Computed values

| Crystal | Symmetry | Case | Functional | Remark | Result | measured |
|---|---|---|---|---|---|---|
| tetragonal HfO$_2$ | P4$_2$/nmc | (1 0 0) slab, 10.7 Å thick film | PBEsol | - | mean distance to the nearest neighbour 2.016 Å; distance between the film's outermost nuclei 9.328 Å; shortest distance between two atoms 1.986 Å | - |
| cubic Rh | Fm-3m | (1 1 1) slab, 8.7 Å thick film | PBEsol | - | work function 5.33 eV | work function = 5.46 eV (single crystal, (111) face, recommended value from a review of measurements) |
| hexagonal WS$_2$ | P6$_3$/mmc | 2D sheet, 3L | rev-vdW-DF2 | - | mean electron effective mass 0.56 m_e | - |
| MgIn2S4 | I41/amd | Se substituting for S, 1 in 16 | HSE06@PBE | - | computed widest gap near the Fermi level 2.479 eV; computed gap between filled and empty levels 2.479 eV | - |
| rhombohedral BaTiO3 | R3m | Fe substituting for Ti, 1 in 7 | HSE06 | doubtful | computed widest gap near the Fermi level 2.714 eV; net spin moment of the cell 2 μB | undoped BaTiO3 (tetragonal, P4mm): band gap = 3.26 eV (298 K) |
| orthorhombic BiSeI | Pnma | - | HSE06 | - | computed widest gap near the Fermi level 2.264 eV; computed gap between filled and empty levels 2.264 eV | band gap = 1.3 eV (experimental value quoted from Springer Materials) |
| orthorhombic BaCaTi$_2$O$_6$ | Amm2 | neutral O-site vacancy (V$_{\mathrm{O}}$) (3-fold site), supercell size: 30 atoms, reference: pure elements | SCAN | doubtful: it includes the strain energy of another functional's geometry | formation energy 5.50 eV | - |
| H$_4$NBr phase IV | - | (1 1 0) slab, 8.4 Å thick film | PBE+D3(BJ) | - | electron affinity 1.83 eV | - |
| rhombohedral GeCr$_2$SiTe$_6$ | R3 | 2D sheet, 4L | PBE+D3(BJ) | - | electron affinity 4.58 eV | - |
| monoclinic CsGaTe$_2$ | C2/c | neutral Te-site vacancy (V$_{\mathrm{Te}}$) (site 5 of 5), supercell size: 32 atoms, reference: pure elements | PBEsol | - | formation energy 2.20 eV | - |
| trigonal In$_5$AlN$_6$ | P3m1 | neutral In-site vacancy (V$_{\mathrm{In}}$) (site 2 of 5), supercell of 36 atoms | PBE | - | net spin moment of the cell 3 μB; largest spin moment on one atom 0.500 μB | - |
| hexagonal GeO$_2$ | - | (0001) slab, 5.7 Å thick film | TPSS | - | ionization energy 8.13 eV | - |
| SiO2 | Pna21 | (010) surface, 7.0 Å film | MACE-MPA-0+D3(BJ) (machine-learned potential) | - | surface energy 2.05 J/m2 | SiO2 (amorphous): mean surface energy = 0.259 J/m² (296 K, heat of solution) |
| rhombohedral ZrTiN$_2$ | R-3m | - | r²SCAN | - | volume 10.8 Å³/atom | - |
| hexagonal CuO | P6$_3$mc | Cl dopant on an O site (Cl$_{\mathrm{O}}$), 1 out of 18 | MACE-MPA-0 (machine-learned potential) | - | substitution energy 0.37 eV | - |
| FeCo2Si6 | P-3m1 | (10-10) surface, 9.8 Å film | PBE | doubtful: it includes the strain energy of another functional's geometry | surface energy 1.88 J/m2 | - |
| wurtzite BN | - | (11-20) slab, 6.4 Å thick film | PBEsol | - | surface energy 2.59 J/m2 | - |
| trigonal GeSi$_3$ | P3m1 | neutral Si-site vacancy (V$_{\mathrm{Si}}$) (site 4 of 9), Si-rich limit, 48-atom supercell | PBEsol | doubtful | formation energy 2.40 eV | - |
| tetragonal HfCoNiSi$_2$ | I-4m2 | - | PBEsol | - | density of states within about 0.4 eV of the Fermi level 0.627 states/eV per atom; spin polarisation near the Fermi level -1.10 %; largest spin moment on one atom 0.485 μB | - |
| monoclinic Fe$_2$PtNi | C2/m | (0 1 0) slab, 8.0 Å thick film | PET-OMat-S (machine-learned potential) | - | surface energy 2.15 J/m2 | - |
| HfGeO4 | I41/a | (001) surface, 5.3 Å film | PBEsol | - | ionization energy 7.24 eV | - |
| orthorhombic TiPtSi$_2$ | Pmn2$_1$ | (1 0 0) slab, 4.0 Å thick film | PBE | - | work function 4.56 eV | - |
| rhombohedral HfMoFe$_2$Sb$_2$ | R3m | - | PET-OMat-S (machine-learned potential) | without LO-TO splitting | highest zone-center phonon frequency 307 cm-1 | - |
| tetragonal NbP | I4$_1$md | Hf dopant on a Nb site (Hf$_{\mathrm{Nb}}$), 1 out of 18 | AM05 | doubtful: it includes the strain energy of another functional's geometry | substitution energy -0.14 eV | - |